Computed values

tetragonal YIn<sub>2</sub>AlN<sub>4</sub> (space group No. 139)
functional: MACE-MPA-0 (machine-learned potential)
bulk modulus: 175 GPa

monoclinic BaTeCl<sub>6</sub> (space group No. 5)
functional: PET-MAD-S 1.6 (machine-learned potential)
bulk modulus: 16 GPa

hexagonal MoRuGe (space group No. 187)
functional: MACE-MPA-0 (machine-learned potential)
bulk modulus: 304 GPa

rhombohedral CsBiS<sub>2</sub> (space group No. 160), on the lattice of CsBiSe2
functional: LDA
bulk modulus: 26 GPa

tetragonal HfZr<sub>2</sub>In (space group No. 123)
functional: r²SCAN
bulk modulus: 104 GPa

cubic V<sub>3</sub>CuN (space group No. 221)
functional: HSE06
bulk modulus: 243 GPa

Ru6PtCoSi8 (space group Pm)
functional: MACE-MPA-0 (machine-learned potential)
bulk modulus: 195 GPa

Ti2C (space group P-3m1)
functional: HSE06
bulk modulus: 154 GPa

monoclinic FeCoPtNi (space group No. 10)
functional: EAM (force field)
bulk modulus: 187 GPa

Co3Pd2Fe3 (space group P3m1)
functional: MACE-MPA-0 (machine-learned potential)
bulk modulus: 155 GPa

tetragonal TiNi<sub>2</sub>Pt (space group No. 123)
functional: PBEsol
bulk modulus: 232 GPa

Mg2Y3In (space group P-3m1)
functional: r²SCAN
bulk modulus: 51 GPa

MnRh2S4 (space group Fd-3m)
functional: r²SCAN
bulk modulus: 104 GPa

rhombohedral CdHg<sub>2</sub>S<sub>2</sub>Se (space group No. 160)
functional: Stillinger-Weber (force field)
bulk modulus: 62 GPa

cubic CsPbBr3 (space group Pm-3m)
functional: PET-MAD-S 1.6 (machine-learned potential)
bulk modulus: 20 GPa
expt.: CsPbBr3 (orange 3D perovskite, Pnma): bulk modulus 15 GPa (single crystal, high-pressure single-crystal XRD)

trigonal Ga<sub>2</sub>AlAs<sub>2</sub>Bi (space group No. 156), on the lattice of Ga2AlAs2Sb
functional: PBEsol
bulk modulus: 66 GPa

cubic NiInSn (space group No. 216)
functional: PET-OMat-S (machine-learned potential)
bulk modulus: 78 GPa

Heusler FeCo<sub>2</sub>Ga
functional: HSE06
remark: doubtful: the cells may be in different spin or electronic states, so their differences needn't come from the stated change
bulk modulus: 99 GPa

tetragonal BeCu<sub>2</sub>I<sub>4</sub> (space group No. 121)
functional: r²SCAN
bulk modulus: 27 GPa

orthorhombic Zr<sub>2</sub>Co<sub>2</sub>Li (space group No. 71)
functional: PET-OMat-S (machine-learned potential)
bulk modulus: 108 GPa

tetragonal UNiBi<sub>2</sub> (space group No. 129)
functional: PET-OMat-S (machine-learned potential)
remark: not the ground state
bulk modulus: 69 GPa

orthorhombic Ag<sub>2</sub>Se (space group No. 63), on the lattice of Ag2S
functional: HSE06
remark: doubtful: it relaxed to a cell whose proportions differ from the given one's by over 8%
bulk modulus: 31 GPa

hexagonal Hf<sub>3</sub>Ti<sub>3</sub>CoSb<sub>2</sub> (space group No. 189)
functional: PET-OMat-S (machine-learned potential)
bulk modulus: 117 GPa

tetragonal RuCo<sub>4</sub>Al<sub>5</sub> (space group No. 123)
functional: HSE06
bulk modulus: 204 GPa

tetragonal Ta<sub>5</sub>Os (space group No. 123)
functional: MACE-MPA-0 (machine-learned potential)
bulk modulus: 263 GPa

PdRu8 (space group I4/mmm)
functional: PBEsol
bulk modulus: 320 GPa

orthorhombic Pb<sub>2</sub>CdSnTe<sub>4</sub> (space group No. 66)
functional: PET-OMat-S (machine-learned potential)
bulk modulus: 40 GPa

TiCr2Pd9 (space group P4/mmm)
functional: r²SCAN
bulk modulus: 172 GPa

CsRbMg2Bi2 (space group P4mm)
functional: PBEsol
bulk modulus: 18 GPa

rhombohedral Ti<sub>2</sub>Nb<sub>2</sub>C<sub>3</sub> (space group No. 166)
functional: PET-OMat-S (machine-learned potential)
bulk modulus: 209 GPa

Zr4VCrN6 (space group C2/m)
functional: MACE-MPA-0 (machine-learned potential)
bulk modulus: 235 GPa

monoclinic Rh<sub>4</sub>NiAgAl<sub>6</sub> (space group No. 12)
functional: PBEsol
bulk modulus: 184 GPa